Computed values

When BeSSe2Zn2 (P3m1, no. 156) is calculated with DFT (PBEsol), the E_form is -0.71 eV atom⁻¹.

We ran PET-OMAD-S (machine-learned potential) on CsRbW4S12 (F-43m) and found that its minimum optical phonon frequency ω_min at the Γ point (imaginary modes negative) is -157.8 cm^-1.

When TaNbWC3 (tantalum niobium tungsten carbide) (P3m1, no. 156) is calculated with DFT (r2SCAN), the calculated E_gap is 0.00 eV.

We ran DFT (PBE) on LaYO3 (lanthanum yttrium oxide) (P21/m, no. 11) and found that its electron effective mass is 1.18 m_e.

When the Ni-Cu compound NiCu3 (Pm-3m, no. 221) is calculated with DFT (PBEsol), the mean atomic volume is 11.0 Å³/atom.

When CoWP (cobalt tungsten phosphide) (Pnma, no. 62) (-1.2% isotropic strain within the (001) plane) is calculated with PET-OMat-S (machine-learned potential), the elastic strain energy is 4.555 meV/atom and the average in-plane stress (σ_xx + σ_yy)/2 (tensile > 0) is -4.984 GPa.

We ran DFT (PBE) on BaCoOS (Cmcm, no. 63) (-2% isotropic strain within the (100) plane) and found that its D(E) averaged from about 0.2 eV below to about 0.2 eV above E_F is 0.500 states/eV per atom, its largest local spin magnetic moment μ_spin is 2.201 Bohr magnetons, its elastic strain energy is 6.372 meV/atom and its average in-plane stress (σ_xx + σ_yy)/2 (tensile > 0) is -2.653 GPa. In the lab, unstrained BaCoOS (orthorhombic, BaZnSO type, Cmcm) shows an ordered moment of 3.017 μB (single crystal, for Co, 100 K, neutron Laue diffraction refinement).

We ran DFT (PBEsol) on InGaO3 (indium gallium oxide) (R3c, no. 161) (+1% isotropic strain within the (10-10) plane) and found that its cell parameter along the c axis is 13.95 Å, its mass per unit volume is 6.900 g/cm^3, its mean nearest-neighbour (NN) spacing is 1.982 Å, its minimum first-shell coordination distance d_min of In is 2.120 Å, its longest In–neighbour distance in the first coordination sphere is 2.262 Å and its out-of-plane strain ε_⊥ for the (10-10) orientation is -0.806 %.

When In2GaAlN4 (indium gallium aluminum nitride) (I-4, no. 82) (applied [100]–[001] shear of +3%) is calculated with DFT (PBEsol), the elastic strain energy is 4.289 meV/atom and the shear component of the stress tensor is 3.519 GPa.

We ran DFT (PBEsol) on Tl3SbS3 (R3m) (+0.75% uniaxial strain along [11-20]) and found that its elastic strain energy is 0.138 meV/atom and its uniaxial stress (+ tensile, − compressive) is 0.216 GPa.

We ran DFT (PBE) on BaHfO6SrTi (Pmmm, no. 47) (+1.5% uniaxial strain parallel to [001]) (remark: doubtful) and found that its hole eff. mass (directional harmonic avg.) is 1.297 m_e.

When dhcp Al (at 1.5 gigapascals) is calculated with DFT (PBEsol), the mean atomic volume is 16.0 Å³/atom. Measurements on Al (Fm-3m) at ambient pressure find a volume of 16.41 Å³/atom (diffraction).

When GeSi5N8 (Pm) (+2.4% biaxial strain in the (010) plane) is calculated with DFT (PBEsol), the longest N–neighbour distance in the first coordination sphere is 1.874 Å and the out-of-plane strain ε_⊥ for the (010) orientation is -0.941 %.

We ran DFT (PBEsol) on the Ag-Sn compound Ag9Sn5 (P3m1, no. 156) and found that its mass per unit volume is 9.216 g/cm^3, its mean nearest-neighbour (NN) spacing is 2.895 Å, its cell length a is 3.088 Å, its cell parameter along the c axis is 34.13 Å and its Sn-site bond distance averaged over the first neighbor shell is 3.063 Å.

When the Eu-Au-In-Ga compound EuAuIn4Ga (Pnma, no. 62) is calculated with PBE+U, the E_form is -0.30 eV atom⁻¹.

We ran DFT-LDA on Pb2SnCd2Se5 (lead tin cadmium selenide) (R3m, no. 160) and found that its E_form is -0.46 eV atom⁻¹.

When CCrMo2N2 (Imm2, no. 44) is calculated with DFT (PBEsol), the total magnetic moment per atom is 0.38 Bohr magnetons per atom.

When ordered Si0.5Sn0.5 (P-3m1, no. 164) is calculated with MS2, the D(E) averaged from about 0.2 eV below to about 0.2 eV above E_F is 0.222 states/eV per atom and the avg. Fermi velocity v_F is 4.755 10⁵ m/s.

When a sheet of BiSbSeTe2 is calculated with DFT-LDA (remark: doubtful), the E_vac − E_CBM is 4.42 eV.

We ran hybrid DFT (HSE06) on ordered PbS0.2Te0.8 (I4/mmm, no. 139) (-1% isotropic strain within the (001) plane) and found that its calculated E_gap is 0.61 eV.

We ran HSE03 on InTaCl8 (P2) (on the lattice of LuTaCl8) and found that its calculated E_gap is 3.12 eV.

When In3Sn2 (Fmmm) is calculated with DFT-LDA (remark: without LO-TO splitting), the top zone-centre optical mode is 104 cm^-1.

When Li2O5Si2 (Ccc2, no. 37) is calculated with DFT (PBEsol), the electron effective mass is 0.55 m_e.

When B4O12PrSc3 (R32, no. 155) is calculated with MACE-MPA-0+D3(BJ) (machine-learned potential), the elastic constant C44 is 41.52 GPa.